Computed values

tetragonal Cu2SrBaS2F2 (space group P4mm, No. 99), +1.2% shear strain between [110] and [001] by optB86b-vdW -> theoretical band gap 1.65 eV
tetragonal Ga2CuRh4Cr (space group P4/mmm, No. 123), at 5 GPa by PET-OMat-S (machine-learned potential) -> atomic volume 13.3 Å³ per atom
zinc-blende cadmium sulfide, +1.5% uniaxial strain along [111], other dimensions held by DD-r2SCANH -> theoretical minimum vertical band gap 2.366 eV; vs experimental value: unstrained CdS (zincblende, F-43m): band gap 2.4 eV (300 K, direct)
VAgZn2 (space group P4/mmm) by rMS-RPBEl -> atomic volume 14.7 Å³ per atom
monoclinic Ga2AlNO7 (space group Cm, No. 8) by M06-SX -> theoretical minimum vertical band gap 4.916 eV
tetragonal AlZn2MgCa (space group I-4m2, No. 119) by r2SCAN meta-GGA -> DOS within ~0.2 eV of EF 0.461 states/eV per atom
CaAuGa6 (space group P4/mmm) by HSE06 hybrid DFT (remark: doubtful: it includes the strain energy of another functional's geometry) -> formation energy per atom -0.32 eV per atom
tetragonal SnGaAlMgAs4 (space group I-4, No. 82), at 2 GPa by MACE-MPA-0 (machine-learned potential) -> atomic volume 25.2 Å³ per atom
rhombohedral KNS3 (space group R3m, No. 160) by HISS -> theoretical band gap 0.59 eV
orthorhombic TiS3 (titanium trisulfide) (space group Cmcm, No. 63), -1.5% biaxial strain in the (010) plane by DFT-LDA -> lowest optical phonon frequency at Γ (imaginary shown as negative) 37.90 cm^-1
monoclinic Ca3AlGa2Si2NbO14 (space group C2, No. 5) by DFT (PBEsol) -> static εr 26.4
Ga4AlN5 (space group R3m) by SCAN+rVV10 -> theoretical band gap 2.38 eV; vs experimental value: Al0.2Ga0.8N (alloy, wurtzite, P63mc): band gap 3.88 eV (film, 295 K, optical transmission)
trigonal Ga2NbTi3N2 (space group P3m1, No. 156) by BEEF-vdW -> DOS within ~0.2 eV of EF 0.517 states/eV per atom
fergusonite lanthanum niobate by MN12-SX -> theoretical minimum vertical band gap 5.606 eV; vs experimental value: band gap 4.35 eV (monoclinic fergusonite, powder, UV-vis diffuse reflectance)
monoclinic VSeCl (space group C2/m, No. 12) by r2SCAN+D3(BJ) (remark: doubtful: it relaxed to a cell whose proportions differ from the given one's by over 8%; without LO-TO splitting) -> top zone-centre optical mode 346 cm^-1
LiLu2RuO6 (space group P21/c) by HISS -> theoretical band gap 3.20 eV
trigonal Ge4S2Se5Te (space group P3m1, No. 156) by HSE06 hybrid DFT -> DOS within ~0.4 eV of EF 0.203 states/eV per atom
thortveitite-type scandium pyrogermanate, +1.5% biaxial strain in the (100) plane by HSE06 hybrid DFT -> cell length a 6.458 Å, b-axis lattice constant 8.850 Å, c-axis length 4.997 Å, mass density 4.147 g/cm3, average nearest-neighbor distance 1.809 Å, minimum distance from Ge to its nearest neighbors 1.724 Å
monoclinic SrOBr (space group C2/m, No. 12), at 6 GPa by HSE06+D3 (remark: without LO-TO splitting) -> top zone-centre optical mode 904 cm^-1
rhombohedral AlSc2Ga2N5 (space group R3m, No. 160) by DFT (PBEsol) -> formation energy per atom -1.12 eV per atom
tetragonal NiCoLaB2 (space group I-4m2, No. 119) by r2SCAN+rVV10 -> ρλ along the c-axis 10.43 10⁻¹⁶ Ω m²
InGaSe2 (space group I4/mcm), on the lattice of InGaTe2 by WC -> theoretical minimum vertical band gap 0.279 eV
trigonal Sm2BaO3 (space group P-3m1, No. 164), on the lattice of BaLa2O3 by LDA+U -> theoretical band gap 0.00 eV
monoclinic V2CdTe4 (space group C2/m, No. 12) by DFT-LDA -> DOS within ~0.2 eV of EF 0.497 states/eV per atom, degree of spin polarisation around EF 81.70 %, highest spin magnetic moment among all atomic sites 1.920 Bohr magnetons